{"compound": "GaAlSb2", "space_group": "R3m", "method": "SCAN+rVV10", "average volume per atom [Å^3/atom]": 28.9}
{"compound": "tetragonal Ti3VIn2", "space_group": "P4/mmm", "system": "external pressure of 10 GPa", "method": "SOGGA11", "average volume per atom [Å^3/atom]": 17.3}
{"compound": "rhombohedral Hf2CrN", "space_group": "R-3m", "method": "HSE03", "average volume per atom [Å^3/atom]": 16.4}
{"compound": "rhombohedral SrCu4P2", "space_group": "R-3m", "method": "rVV10", "average volume per atom [Å^3/atom]": 16.3}
{"compound": "monoclinic Y2CoSn3", "space_group": "Cm", "method": "r2SCAN", "average volume per atom [Å^3/atom]": 23.2}
{"compound": "trigonal VAlC2", "space_group": "P3m1", "method": "HSE06", "remark": "doubtful: it relaxed to a cell whose proportions differ from the given one's by over 8%", "average volume per atom [Å^3/atom]": 11.4}
{"compound": "hexagonal BaGaBO3F2", "space_group": "P6_3/m", "method": "r2SCAN+D4", "average volume per atom [Å^3/atom]": 12.3, "observed": "volume 12.54 Å³/atom (diffraction)"}
{"compound": "cubic CuBC4N4", "space_group": "P-43m", "system": "-1.6% equibiaxial strain in (001)", "method": "PBEsol", "average volume per atom [Å^3/atom]": 15.4}